Simulation summary

Compound  Space group  Functional  Remark  Maximum zone-center phonon frequency (no LO-TO splitting) [cm⁻¹]  experimental value
rhombohedral MgSiO$_{3}$  R32, No. 155  MACE-MPA-0 (machine-learned potential)  without LO-TO splitting  810  MgSiO3 (R-3): highest zone-centre phonon 802 cm⁻¹ (powder, 293 K, Raman spectroscopy)